DFT results

Experimentally, unstrained Cs2LiYCl6 (Fm-3m) has a volume of 28.82 Å³/atom (diffraction). At the MACE-MPA-0 (machine-learned potential) level, CLYC (CLYC) (biaxial ε∥ = -1%, (110) plane) shows a volume per atom of 29.8 Å3/atom.

At the AM05 level, Fe5Rh4Ir [P4/m] (remark: doubtful: it includes the strain energy of another functional's geometry) shows a ΔHf of 0.07 eV per atom.

According to GGA-PBE, Fe2IrPd [P4/mmm, No. 123] (remark: not the ground state) has a near-Fermi-level density of states (DOS, window half-width ≈ 0.2 eV) of 1.121 states/eV per atom, a mean Fermi velocity ⟨vF⟩ of 3.045 10⁵ m/s, a degree of spin polarisation around EF of 2.60 % and a maximum spin magnetic moment on a single atom of 2.731 μ_B.

According to GGA-PBEsol, Sb2FeGaO6 [R3, No. 146] (under biaxial strain of -3% in the (0001) plane, other dimensions fixed) (remark: doubtful: the k-points may have missed a band edge, or a crossing of bands) has an orientationally averaged effective hole mass (harmonic average) of 2.388 m_e.

According to PBE+D3(BJ), Mo2SSe3 [P-3m1, No. 164] has a single-crystal elastic constant C33 of 64.79 GPa, a single-crystal elastic constant C44 of 21.58 GPa and a ν_VRH of 0.203.

At the GGA-PBEsol level, In3GaAl2N6 [Cm, No. 8] (-2% [100] uniaxial strain) shows a cell length a of 16.90 Å, a b-axis lattice constant of 3.345 Å, a unit cell dimension c of 5.478 Å, a mass density of 5.920 g cm⁻³, an average nearest-neighbor distance of 1.955 Å and a minimum first-shell distance around N of 1.867 Å.

According to AM05, ZrSe2 [P42/nmc] has a volume per atom of 23.3 Å3/atom.

At the PBE+D3(BJ) level, SbSCl (antimony sulfochloride) [Pnma, No. 62] (in the unit cell of SbSBr) shows a calculated Eg (direct) of 1.718 eV.

According to GGA-PBE, α-LiFeO2-type lithium indium oxide has a calculated Eg (direct) of 2.141 eV.

At the MACE-MPA-0 (machine-learned potential) level, Al2PAs [R-3m, No. 166] (biaxial ε∥ = -1%, (0001) plane) shows an energy relative to the unstrained structure of 1.599 meV/atom and an average in-plane stress (tensile positive) of -1.498 GPa.

According to LDA, Ni3AgCu2Bi2 [Pmm2, No. 25] (uniaxial [010] strain of -2.4%, laterally clamped) has a near-Fermi-level density of states (DOS, window half-width ≈ 0.2 eV) of 0.620 states/eV per atom.

At the r²SCAN level, In2AlGaP3As [Pmm2, No. 25] (external pressure of 3 GPa) shows a lowest q = 0 optical phonon frequency ν_opt (minus sign if imaginary) of 66.38 1/cm, an average high-frequency dielectric constant of 9.139 and a direction-averaged n(0) of 3.023.

According to r2SCAN+rVV10, In3GaPSb3 [Pmm2, No. 25] (remark: doubtful: the gap is so narrow that the bands may be crossed or inverted) has a calculated Eg (direct) of 0.043 eV.

According to r²SCAN, ScCu2AlO4 [P-3m1, No. 164] (remark: without LO-TO splitting) has a highest optical phonon frequency at Γ of 771 1/cm.

At the LDA level, AuInS2 [P3m1, No. 156] (remark: doubtful: it includes the strain energy of another functional's geometry) shows a ΔHf of -0.27 eV per atom.

According to SevenNet-l3i5 (machine-learned potential), LaZrNO2 [Pmma, No. 51] (remark: without LO-TO splitting) has a highest optical phonon frequency at Γ of 846 1/cm.

At the GGA-PBEsol level, Mg4SnSiO8 [F-43m] (remark: without LO-TO splitting) shows a highest optical phonon frequency at Γ of 777 1/cm.

According to GGA-PBEsol, TaZrCN [P4/mmm, No. 123] has a ΔHf of -1.25 eV per atom.

According to PET-MAD-S 1.6 (machine-learned potential), ilmenite-type magnesium metastannate [R-3, No. 148] has a single-crystal elastic constant C44 of 79.51 GPa, a ν_VRH of 0.269, a polycrystalline longitudinal elastic wave velocity vl of 6.992 km/s, a polycrystalline transverse sound velocity of 3.933 km/s and a θD from the mean sound velocity of 580.6 K.

According to TPSS, B2 TiRu has a near-Fermi-level density of states (DOS, window half-width ≈ 0.2 eV) of 0.254 states/eV per atom and a mean Fermi velocity ⟨vF⟩ of 7.258 10⁵ m/s.

At the GLLB-SC level, cubic perovskite cesium tin bromide shows a calculated Eg (direct) of 1.424 eV.

At the GGA-PBEsol level, Mn3PtAu2Sb3 [P3m1, No. 156] shows a volume per atom of 20.7 Å3/atom.

According to LDA, MnAl (manganese aluminum) [Pm-3m, No. 221] (remark: without LO-TO splitting) has a highest optical phonon frequency at Γ of 354 1/cm.

According to MACE-MPA-0 (machine-learned potential), NaCl-type lanthanum arsenide (+0.5% [110] uniaxial strain) (remark: without LO-TO splitting) has a highest optical phonon frequency at Γ of 121 1/cm.

At the GGA-PBE level, Si2CGe [Cm, No. 8] shows a volume per atom of 14.9 Å3/atom.

According to GGA-PBE, NbTaC2 [P-6m2, No. 187] has a near-Fermi-level density of states (DOS, window half-width ≈ 0.2 eV) of 0.462 states/eV per atom, a mean Fermi velocity ⟨vF⟩ of 5.834 10⁵ m/s, a polarization-averaged intraband plasma energy of 6.220 eV, a bare in-plane plasma frequency ωp,ab of 5.485 eV, a bare c-axis plasma frequency ωp,c of 7.474 eV and a ⟨ρλ⟩ (orientational average) of 8.856 10⁻¹⁶ Ω m².

According to GGA-PBEsol, W2MoO9 [Cmmm] (-3% biaxial strain in the (010) plane) (remark: doubtful: the gap is so narrow that the bands may be inverted) has an orientationally averaged effective hole mass (harmonic average) of 1.800 m_e.

At the r2SCAN+rVV10 level, RuCo2PtSi8 [Pmmm] shows a ΔHf of -0.40 eV per atom.

According to r²SCAN, ZrNb5N6 [R32, No. 155] (biaxial ε∥ = +3%, (10-10) plane) (remark: doubtful) has an energy relative to the unstrained structure of 37.27 meV/atom.

According to GFN1-xTB (tight binding), h-BN [P63/mmc] (-1.5% biaxial strain in the (0001) plane) has an energy relative to the unstrained structure of 14.62 meV/atom and an average in-plane stress (tensile positive) of -17.58 GPa.

At the GGA-PBE level, ZnAl [Pm-3m] shows a near-Fermi-level density of states (DOS, window half-width ≈ 0.2 eV) of 0.375 states/eV per atom, a mean Fermi velocity ⟨vF⟩ of 16.93 10⁵ m/s and an E − E(Cm) of 102.3 meV/atom.

Measurements on Ag (Fm-3m) find a volume of 16.87 Å³/atom (diffraction). According to PBE+rVV10L, Ag (silver) [Fm-3m, No. 225] has a volume per atom of 17.4 Å3/atom.